HSE06 predicts that Au2AgNiIn2 (C2) (remark: without LO-TO splitting) has a highest zone-center phonon frequency of 219 cm⁻¹. r²SCAN gives tetragonal LaNiP (I4<sub>1</sub>md, No. 109) (remark: without LO-TO splitting) a highest zone-center phonon frequency of 314 cm⁻¹. PET-MAD-S 1.6 (machine-learned potential) gives zinc blende Si<sub>0.5</sub>Ge<sub>0.5</sub> (F-43m, No. 216) (remark: without LO-TO splitting) a highest zone-center phonon frequency of 412 cm⁻¹. When Si0.5Ge0.5 (diamond-type random alloy, Fd-3m) is measured, the highest zone-centre phonon is 490 cm⁻¹ (film, 300 K, Raman scattering). r²SCAN predicts that trigonal barium silicide (P-3m1, No. 164) (remark: without LO-TO splitting) has a highest zone-center phonon frequency of 402 cm⁻¹. When BaSi2 (orthorhombic, Pnma) is measured, the highest zone-centre phonon is 486 cm⁻¹ (film, Raman microscopy). r²SCAN gives trigonal Al<sub>5</sub>InAs<sub>6</sub> (P-31m, No. 162) (uniaxial strain ∥ [1-100]: -3%) (remark: without LO-TO splitting) a highest zone-center phonon frequency of 338 cm⁻¹. HSEsol predicts that vanadium(IV) oxide(R) (remark: doubtful: the result may have an error that comes from the set-up or the analysis; without LO-TO splitting) has a highest zone-center phonon frequency of 837 cm⁻¹. Measurements on VO2 (low-temperature phase, P21/c) find a highest zone-centre phonon of 710 cm⁻¹ (infrared-active, E perpendicular to a_m, infrared spectroscopy). PET-OMat-S (machine-learned potential) gives rhombohedral Ga<sub>2</sub>Al<sub>3</sub>As<sub>4</sub>Bi (R3m, No. 160) (remark: without LO-TO splitting) a highest zone-center phonon frequency of 358 cm⁻¹. HSE06 predicts that orthorhombic Y<sub>2</sub>Ir<sub>2</sub>Cu (Immm, No. 71) (-4.5% axial strain along [010] at fixed cross-section) (remark: without LO-TO splitting) has a highest zone-center phonon frequency of 235 cm⁻¹. r²SCAN predicts that tetragonal ordered Rb<sub>0.5</sub>Li<sub>0.5</sub>GaS<sub>2</sub> (I-4, No. 82) (remark: without LO-TO splitting) has a highest zone-center phonon frequency of 366 cm⁻¹. r²SCAN predicts that trigonal K<sub>2</sub>RhO<sub>2</sub>F (P-3m1, No. 164) (remark: without LO-TO splitting) has a highest zone-center phonon frequency of 516 cm⁻¹. PBEsol gives Si4GeSn3 (Cmm2) (+3% biaxial strain in the (001) plane) (remark: without LO-TO splitting) a highest zone-center phonon frequency of 392 cm⁻¹. r²SCAN gives tetragonal Ti<sub>2</sub>Ni<sub>3</sub>Al (P4/mmm, No. 123) (constrained to the Ti<sub>2</sub>Ru<sub>3</sub>Al lattice) (remark: without LO-TO splitting) a highest zone-center phonon frequency of 283 cm⁻¹. PET-MAD-S 1.6 (machine-learned potential) predicts that rhombohedral Ga<sub>2</sub>AlBSb<sub>4</sub> (R3m, No. 160) (remark: without LO-TO splitting) has a highest zone-center phonon frequency of 538 cm⁻¹. r²SCAN+D3(BJ) predicts that monoclinic aluminium sulphide (C2/m, No. 12) ((001) biaxial strain, ε<sub>∥</sub> = -3%, ε<sub>⊥</sub> = 0) (remark: without LO-TO splitting) has a highest zone-center phonon frequency of 577 cm⁻¹. PBEsol predicts that monoclinic ordered Cs<sub>0.5</sub>Rb<sub>2.5</sub>AuBr<sub>2</sub> (C2/m, No. 12) (remark: without LO-TO splitting) has a highest zone-center phonon frequency of 88 cm⁻¹. PET-OMAD-S (machine-learned potential) gives Rb4ZnSb2 (R-3m) (remark: without LO-TO splitting) a highest zone-center phonon frequency of 279 cm⁻¹. HSE12s predicts that monoclinic SrTiNb<sub>2</sub>O<sub>8</sub> (C2/m, No. 12) (remark: without LO-TO splitting) has a highest zone-center phonon frequency of 966 cm⁻¹. PBEsol predicts that HfTiGe2O8 (Pmmm) (remark: without LO-TO splitting) has a highest zone-center phonon frequency of 835 cm⁻¹. MACE-MPA-0 (machine-learned potential) predicts that Li2Ca2PAs (P-6m2) (remark: without LO-TO splitting) has a highest zone-center phonon frequency of 405 cm⁻¹. r²SCAN+D3(BJ) gives rhombohedral aluminium monotelluride (R3m, No. 160) (remark: without LO-TO splitting) a highest zone-center phonon frequency of 441 cm⁻¹. PET-OMat-S (machine-learned potential) gives monoclinic ZnCd<sub>5</sub>S<sub>4</sub>Se<sub>2</sub> (Cm, No. 8) (remark: without LO-TO splitting) a highest zone-center phonon frequency of 280 cm⁻¹. r²SCAN predicts that CuSnBi (F-43m) (at 3 GPa) (remark: without LO-TO splitting) has a highest zone-center phonon frequency of 118 cm⁻¹. r²SCAN predicts that trigonal Cd<sub>2</sub>Zn<sub>4</sub>Se<sub>3</sub>Te<sub>3</sub> (P3m1, No. 156) (remark: without LO-TO splitting) has a highest zone-center phonon frequency of 225 cm⁻¹. CAM-B3LYP gives trigonal ordered MgS<sub>0.5</sub>Te<sub>0.5</sub> (P3m1, No. 156) ((0001) biaxial strain, ε = +2.25%) (remark: without LO-TO splitting) a highest zone-center phonon frequency of 341 cm⁻¹.